DFT results

TiAu6Zn (P4/mmm); MGGAC; magnetic moment per atom: 0.21 μB/atom
CeLi2In (Fm-3m); optPBE-vdW; magnetic moment per atom: 0.25 μB/atom
CoNi4Al5 (P3m1), at a pressure of 4 GPa; LDA; magnetic moment per atom: 0.09 μB/atom
Co6In5Al (Cmmm); PBEsol; magnetic moment per atom: 0.08 μB/atom
Sc2CrCu9 (P4/mmm); r²SCAN; magnetic moment per atom: 0.38 μB/atom
CsCl-type RhFe; WC; magnetic moment per atom: 2.10 μB/atom [expt.: saturation moment per atom = 1.85 μB (CsCl-type, polycrystal, 52.0 at.% Rh; high-temperature ferromagnetic phase, extrapolated to 0 K, magnetization)]
hexagonal FeGe (P6/mmm); r²SCAN; magnetic moment per atom: 1.11 μB/atom [expt.: FeGe (cubic B20, P213): saturation moment per atom = 0.5 μB]
Fr2CuCl5 (P4/mmm); PBEsol (remark: doubtful: the k-mesh, or the interpolation on it, may be too coarse); magnetic moment per atom: 0.09 μB/atom
Mn2CuC (R-3m); optB86b-vdW; magnetic moment per atom: 1.20 μB/atom
In2RuAlO6 (R-3), same cell size and shape as Bi2RuAlO6; rSCAN; magnetic moment per atom: 0.10 μB/atom
Fe3CoPt2Ni2 (Pmmm), uniaxial strain ∥ [100]: +1.5%; optPBE-vdW; magnetic moment per atom: 1.47 μB/atom
VInSbF6 (P3), spins up-up-down; r2SCAN+rVV10; magnetic moment per atom: 0.11 μB/atom
Ni7Zn3 (C2/m), AFM stacking of FM (010) layers; MS1; magnetic moment per atom: 0.00 μB/atom
C6H15Cl3CuN2O (Pna21); B1WC; magnetic moment per atom: 0.04 μB/atom
Ta2VS2Se4 (P3m1); r²SCAN; magnetic moment per atom: 0.29 μB/atom
Cu2Co3PtAl2 (Pmmm), same cell size and shape as Ir2Co3PtAl2; HSE06; magnetic moment per atom: 0.72 μB/atom
Sr2CrTaO6 (P4/mbm), AFM stacking of FM (100) layers; TASK; magnetic moment per atom: 0.00 μB/atom
Cu3MnSe2S2 (Cmm2); r²SCAN; magnetic moment per atom: 0.25 μB/atom
Cs2NaVClF5 (I4mm), AFM stacking of FM (101) layers; MVS; magnetic moment per atom: 0.00 μB/atom
Heusler MnCo2Sn; PBEsol; magnetic moment per atom: 1.25 μB/atom [expt.: saturation moment per atom = 1.27 μB (saturation magnetisation)]
HfMn2Ga5 (I4/mmm), AFM stacking of FM (100) layers; PBEsol; magnetic moment per atom: 0.00 μB/atom
Co4Ni3Ga (I4/mmm), same cell size and shape as Pt4Ni3Ga; MS-PBEl; magnetic moment per atom: 1.13 μB/atom
Gd2NiZn3 (Pmm2); PBEsol; magnetic moment per atom: 2.40 μB/atom
TaNi (Pm-3m), same cell size and shape as TaCu; MS2; magnetic moment per atom: 0.28 μB/atom
Ni3Co4Al (P4/mmm); r²SCAN; magnetic moment per atom: 1.07 μB/atom
Pd5Ni4 (Immm), in the ferromagnetic phase; r²SCAN; magnetic moment per atom: 0.58 μB/atom
SrVF6 (R-3m), same cell size and shape as BaVF6; GAM; magnetic moment per atom: 0.12 μB/atom
iron(IV) fluoride (FeF4) (I-42m); HSE06+D3(BJ); magnetic moment per atom: 0.80 μB/atom
Ta2Pt9Ni (P4/mmm); rMGGAC; magnetic moment per atom: 0.12 μB/atom
CaLaGdCu6 (P-6m2); r²SCAN; magnetic moment per atom: 0.86 μB/atom
Sr2Cu2CoO2Se2 (I4/mmm); LDA; magnetic moment per atom: 0.23 μB/atom
MnIrCoGe (F-43m); TPSS; magnetic moment per atom: 1.25 μB/atom